DFT results

CsHgSbTe3 (space group Pbca) was studied in Boltzmann equation in r2SCAN, where its fraction of the phonon thermal conductivity carried by interband tunneling at 300 K (r2SCAN BTE) equals 28.00 %, its κL,max/κL,min at 300 K (r2SCAN, BTE) equals 2.03, its r2SCAN BTE phonon thermal conductivity κph in the direction of poorest heat conduction at 300 K equals 0.21 W/(m K), its r2SCAN BTE mode-averaged phonon linewidth normalized by frequency at 300 K equals 4.50 % and its avg. lattice thermal conductivity (LTC) at 300 K with the r2SCAN meta-GGA equals 0.34 W/(m K).
Within r²SCAN, BaGeO3 (space group P63cm) is found to have a density of 6.00 g cm⁻³, an energy relative to competing phases of 107 meV/atom and an E_coh per atom of 5.28 eV/atom. When BaGeO3 (hexagonal) is measured, the density is 4.73 g/cm³.
LaTiSbO₆ (space group P6₃22) (temperature: 300) was studied in Boltzmann equation in r2SCAN+U, where its κl,avg (300 K, phonon BTE, r2SCAN+U) equals 6.97 W/(m K), its r2SCAN+U BTE phonon thermal conductivity κph in the direction of poorest heat conduction at 300 K equals 6.73 W/(m K), its κ_lat anisotropy ratio (max/min) at 300 K from BTE calculations using r2SCAN with a Hubbard U correction equals 1.05, its mean relative phonon linewidth at 300 K (BTE, r2SCAN+U) equals 1.53 % and its wave-like tunneling fraction of the lattice thermal conductivity at 300 K from the Boltzmann transport equation with r2SCAN+U equals 3.81 %.
Within r²SCAN, ZnAl₄ (space group I4/m) is found to have a density of 3.65 g cm⁻³, an energy relative to competing phases of 31 meV/atom, an E_coh per atom of 3.14 eV/atom and a N(EF) of 0.35 per eV per atom.
Within r2SCAN, from the optical spectrum, ScTa₂C₃ (space group Immm) is found to have a free-carrier plasma energy of 5.37 eV.
Within r²SCAN, TiBeSi (space group P63/mmc) is found to have a density of 3.74 g cm⁻³, an energy relative to competing phases of 36 meV/atom, an E_coh per atom of 4.94 eV/atom and a N(EF) of 0.24 per eV per atom.
Within r2SCAN+rVV10, Ba3IrBi (space group Cmcm) is found to have a formation enthalpy of -0.62 eV/atom.
Within Boltzmann equation in r2SCAN, ZrTa₂O₇ (space group C2) (temperature: 300) is found to have a Tr(κL)/3 at 300 K from DFT (r2SCAN) and the Boltzmann transport equation of 8.09 W/(m K), a κ_lat along the lowest-conductivity axis (T = 300 K, r²SCAN) of 3.57 W/(m K), a ratio of the largest to the smallest principal lattice thermal conductivity at 300 K calculated with r2SCAN of 2.9, a mean phonon Γ/ω (r2SCAN, 300 K) of 2.5 % and a fraction of the phonon thermal conductivity carried by interband tunneling at 300 K (r2SCAN BTE) of 6.70 %.
Lu₂O₃ (space group R3̄c) (temperature: 300) was studied in r²SCAN, where its max. principal κL (300 K, BTE, r2SCAN) equals 15.86 W/(m K), its average lattice thermal conductivity κL at 300 K without isotope scattering (Boltzmann transport equation, r2SCAN) equals 15.67 W/(m K), its four-phonon scattering rate of heat-carrying phonons normalized to their total rate at 300 K (Boltzmann equation, r2SCAN functional) equals 3.8 %, its phonon MFP at 50% of cumulative κL at 300 K from the Boltzmann transport equation with r2SCAN equals 162.6 nm, its κph,a (300 K, r2SCAN BTE) equals 15.86 W/(m K) and its lattice thermal conductivity along the b axis at 300 K (BTE, r2SCAN) equals 15.86 W/(m K). In experiments on Lu2O3 (Ia-3), the thermal conductivity is 12.6 W/(m K) (single crystal, undoped).
fluorite-type PtGa₂ (space group Fm3̄m) was studied in r²SCAN, where its total magnetic moment per atom equals 0.00 Bohr magnetons per atom.
calcite CaCO₃ was studied in r²SCAN, where its ion-clamped dielectric constant (r²SCAN) equals 2.63. Measurements on it find an electronic permittivity of 2.63 (in the basal plane, infrared reflectance).
a (110)-oriented FeAl surface (space group P4/mmm) was studied in r²SCAN, where its workfunction equals 4.52 eV.
LiCu4B10C10N10I5 (space group P1) (gap: HSE06, wavelength: 589, thickness: 500) was studied in r2SCAN+rVV10 with independent particles and HSE06's gap, at long wavelengths, where its long-wavelength refractive index (IPA) equals 2.51 and its static birefringence Δn (IPA) equals 0.953.
Li3Ti4O8 (space group P-4m2) was studied in r²SCAN (remark: the magnetic order is undecided), where its largest local moment equals 0.31 μB, its net magnetization equals 0.01 T and its abs(P(EF)) equals 1 %.
Within r²SCAN, CsPd₂P₂ (space group I4/mmm) is found to have a Fermi velocity (RMS average) of 7.06 10⁵ m/s, a plasma frequency for light polarized along a of 5.78 eV, a plasma energy along the b direction of 5.78 eV, a c-axis plasma frequency of 1.00 eV and an intermediate-to-minimum plasma frequency ratio of 5.8.
MgCdZn2Te4 (space group Pm) (carriers: both) was studied in HSE06, where its HSE06 conduction-band effective mass in the light-mass direction equals 0.13 m0, its effective mass m* of electrons along the axis of largest mass from the HSE06 hybrid functional equals 0.17 m0, its assured conduction-band density of states effective mass at the HSE06 level equals 0.14 m0, its HSE06 Fermi surface complexity factor for electrons equals 0.9, its assured electron Fermi-surface complexity factor Nv*K* at the HSE06 level equals 0.9 and its smallest HSE06 direct gap between the first and second conduction bands near the band edge equals 0.82 eV.
Within r²SCAN, a (131)-oriented CaB₂C₁₄ surface (space group Fmm2) (remark: may be polar) is found to have a surface energy of 1.64 J/m2.
Within r²SCAN, koechlinite (Bi₂MoO₆) is found to have a calculated band gap of 2.40 eV. Measurements on Bi2MoO6 (Pca21) find a band gap of 2.48 eV (orthorhombic Aurivillius (gamma), powder, UV-vis diffuse reflectance).
rutile SnO₂ was studied in r2SCAN with the gap of HSE06, with independent particles, where its film extinction coefficient at 193 nm equals 0.31 and its real part of the film's complex refractive index at 193 nm equals 2.15.
Within r²SCAN, a (201)-oriented Ca₃LaTi₄N₈ surface (space group Cmm2) is found to have a surface energy of 1.45 J/m2.
Within r²SCAN, Y2Zr3Rh2 (space group C2/c) is found to have a shear modulus of 23 GPa and a modulus of elasticity of 62 GPa.
CuNb₃O₈ (space group P2₁/c) was studied in r²SCAN, where its bulk modulus B0 equals 141 GPa.
ScVB₃ (space group Cmcm) was studied in r²SCAN, where its density equals 4.46 g cm⁻³, its E_coh per atom equals 6.26 eV/atom and its N(EF) equals 0.38 per eV per atom.
Within r2SCAN with the gap of HSE06, with independent particles, BaCaMgTe₃ (space group R3m) is found to have a film extinction coefficient at 532 nm of 0.02 and a real part of the film's complex refractive index at 532 nm of 2.71.